Simulation summary

compound & symmetry & case & measured & theory & result \\
\hline
InGaO$_3$ & P6$_3$/mmc, #194 & - & a = 3.31, c = 12.039 Å (diffraction) & DFT-PBE & lattice constant a 3.369 Å; lattice parameter c 12.22 Å; crystallographic density D$_x$ 6.429 g/cm3; mean nearest-neighbour distance 2.017 Å; minimum distance from O to its nearest neighbors 1.945 Å; longest O bond length in the first coordination shell 2.218 Å \\
V$_3$Co$_{20}$B$_6$ & Fm-3m, #225 & - & - & DFT-PBE & lattice constant a 10.40 Å \\
TiTa & Pmmn, #59 & - & - & DFT-PBEsol & lattice constant a 2.740 Å; length of lattice vector b 4.710 Å; lattice parameter c 5.356 Å; crystallographic density D$_x$ 10.99 g/cm3; mean nearest-neighbour distance 2.740 Å \\
Mo$_3$Si$_5$C$_8$ & P3m1, #156 & +1.5% (0001) biaxial strain & - & DFT-r2SCAN & lattice constant a 3.148 Å; lattice parameter c 21.58 Å; crystallographic density D$_x$ 4.701 g/cm3; mean nearest-neighbour distance 1.932 Å; minimum distance from Si to its nearest neighbors 1.897 Å; longest Si bond length in the first coordination shell 1.949 Å \\
CdCr$_4$O$_7$ & C2/c, #15 & - & - & PBE+U & lattice constant a 13.55 Å; length of lattice vector b 9.932 Å; lattice parameter c 5.299 Å; conventional unit cell angle β 105.7 degrees \\
SiGe$_5$N$_8$ & Pm, #6 & -0.8% (001) biaxial strain & - & DFT-r2SCAN & lattice constant a 7.902 Å; length of lattice vector b 3.027 Å; lattice parameter c 8.001 Å; crystallographic density D$_x$ 5.017 g/cm3; mean nearest-neighbour distance 1.799 Å; minimum distance from Si to its nearest neighbors 1.733 Å \\
CeTe3 & - & sheet & - & DFT (LDA) & lattice constant a 4.331 Å; mean nearest-neighbour distance 3.124 Å; geometric thickness (center to center of the outermost atoms) 8.902 Å; minimum distance from Te to its nearest neighbors 3.062 Å; longest Te bond length in the first coordination shell 3.236 Å \\
Sc$_2$AlN$_3$ & P-3m1, #164 & uniaxial [11-20] strain of -1% & - & DFT-PBEsol & lattice constant a 3.077 Å; lattice parameter c 14.99 Å; crystallographic density D$_x$ 4.320 g/cm3; mean nearest-neighbour distance 2.143 Å; minimum distance from N to its nearest neighbors 2.087 Å; longest N bond length in the first coordination shell 2.213 Å \\
Cd$_3$HgTe$_4$ & P3m1, #156 & +1% (0001) biaxial strain & - & DFT-PBEsol & lattice constant a 4.637 Å; lattice parameter c 29.87 Å; crystallographic density D$_x$ 6.259 g/cm3; mean nearest-neighbour distance 2.824 Å; minimum distance from Te to its nearest neighbors 2.821 Å; longest Te bond length in the first coordination shell 2.833 Å \\
Pd$_2$Ni$_2$SiGe$_3$ & Pm, #6 & +1% (001) biaxial strain & - & DFT-PBEsol & lattice constant a 5.556 Å; length of lattice vector b 3.510 Å; lattice parameter c 5.868 Å; crystallographic density D$_x$ 8.363 g/cm3; mean nearest-neighbour distance 2.368 Å; minimum distance from Pd to its nearest neighbors 2.446 Å \\
In4Ga3BN8 & Pm & - & - & DFT-PBE & lattice constant a 5.820 Å; length of lattice vector b 3.338 Å; lattice parameter c 10.73 Å; crystallographic density D$_x$ 6.307 g/cm3; mean nearest-neighbour distance 1.917 Å; conventional unit cell angle β 91.36 degrees \\
CoNi$_2$Cu & P3m1, #156 & - & - & DFT-PBEsol & lattice constant a 2.457 Å; lattice parameter c 8.125 Å; crystallographic density D$_x$ 9.376 g/cm3; mean nearest-neighbour distance 2.437 Å \\
TiS$_2$ & P-3m1, #164 & uniaxial [11-20] strain of +2.25% & unstrained TiS2 (C6, P-3m1): density 3.27 g/cm³; unstrained TiS2 (P-3m1): a = 3.4 Å (powder X-ray diffraction) & PBE+D3(BJ) & lattice constant a 3.365 Å; lattice parameter c 5.493 Å; crystallographic density D$_x$ 3.409 g/cm3; mean nearest-neighbour distance 2.403 Å; minimum distance from S to its nearest neighbors 2.403 Å; longest S bond length in the first coordination shell 2.421 Å \\
SrC$_2$-II & C2/c, #15 & uniaxial [001] strain of -3% & SrC2 (C2/c): a = 7.045, b = 4.468, c = 7.684 Å (powder X-ray diffraction, on the paper's own axes); unstrained SrC2 (I4/mmm): density 3.26 g/cm³ (X-ray density) & DFT-PBE & lattice constant a 7.067 Å; length of lattice vector b 4.551 Å; lattice parameter c 7.658 Å; crystallographic density D$_x$ 3.169 g/cm3; mean nearest-neighbour distance 1.760 Å; minimum distance from Sr to its nearest neighbors 2.759 Å \\
Al$_5$P$_2$As$_3$ & R3m, #160 & - & - & DFT-PBE & lattice constant a 3.988 Å; lattice parameter c 48.85 Å; crystallographic density D$_x$ 3.122 g/cm3; mean nearest-neighbour distance 2.422 Å; minimum distance from As to its nearest neighbors 2.457 Å; longest As bond length in the first coordination shell 2.479 Å \\
YNbO$_4$ & P-4m2, #115 & - & YNbO4 (C2/c): density 5.52 g/cm³ & DFT-PBEsol & lattice constant a 3.556 Å; lattice parameter c 5.348 Å; crystallographic density D$_x$ 6.037 g/cm3; mean nearest-neighbour distance 2.088 Å; minimum distance from Y to its nearest neighbors 2.164 Å; longest Y bond length in the first coordination shell 2.164 Å \\
Ga$_2$AlPSb$_2$ & P3m1, #156 & - & - & DFT-r2SCAN & lattice constant a 4.193 Å; lattice parameter c 10.31 Å; crystallographic density D$_x$ 4.665 g/cm3; mean nearest-neighbour distance 2.510 Å; minimum distance from Sb to its nearest neighbors 2.606 Å; longest Sb bond length in the first coordination shell 2.665 Å \\
SnGeSi$_2$O$_8$ & P3, #143 & 6 GPa & - & DFT-r2SCAN & lattice constant a 4.930 Å; lattice parameter c 9.147 Å; crystallographic density D$_x$ 3.239 g/cm3; mean nearest-neighbour distance 1.662 Å; minimum distance from Sn to its nearest neighbors 1.885 Å; longest Sn bond length in the first coordination shell 1.926 Å \\
GaAl$_2$As$_3$ & I-4m2, #119 & uniaxial [001] strain of +2% & - & DFT-PBEsol & lattice constant a 3.990 Å; lattice parameter c 17.35 Å; crystallographic density D$_x$ 4.190 g/cm3; mean nearest-neighbour distance 2.463 Å; minimum distance from Al to its nearest neighbors 2.463 Å; longest Al bond length in the first coordination shell 2.466 Å \\
Hg3Zn3SeTe5 & P3m1 & - & - & DFT-r2SCAN & lattice constant a 4.420 Å; lattice parameter c 21.96 Å; crystallographic density D$_x$ 6.769 g/cm3; mean nearest-neighbour distance 2.677 Å; minimum distance from Hg to its nearest neighbors 2.665 Å; longest Hg bond length in the first coordination shell 2.809 Å \\
RuCo & P3m1 & - & - & DFT-PBEsol & lattice constant a 2.616 Å; lattice parameter c 20.14 Å; crystallographic density D$_x$ 11.13 g/cm3; mean nearest-neighbour distance 2.489 Å; minimum distance from Co to its nearest neighbors 2.418 Å; longest Co bond length in the first coordination shell 2.616 Å \\
KCuVN$_2$ & P-4m2, #115 & -0.5% (001) biaxial strain & - & DFT-PBEsol & lattice constant a 3.473 Å; lattice parameter c 6.158 Å; crystallographic density D$_x$ 4.060 g/cm3; mean nearest-neighbour distance 2.129 Å; minimum distance from N to its nearest neighbors 1.972 Å; longest N bond length in the first coordination shell 1.972 Å \\
PtNiGeSi & Pmn21 & +3% uniaxial strain along [010] & - & DFT-PBE & lattice constant a 3.472 Å; length of lattice vector b 5.761 Å; lattice parameter c 5.894 Å; crystallographic density D$_x$ 9.987 g/cm3; mean nearest-neighbour distance 2.425 Å; minimum distance from Ni to its nearest neighbors 2.374 Å \\
NbWCr$_2$N$_2$ & P4/nmm, #129 & - & - & DFT-PBE & lattice constant a 2.998 Å; lattice parameter c 14.67 Å; crystallographic density D$_x$ 10.29 g/cm3; mean nearest-neighbour distance 2.065 Å; minimum distance from N to its nearest neighbors 1.979 Å; longest N bond length in the first coordination shell 2.305 Å \\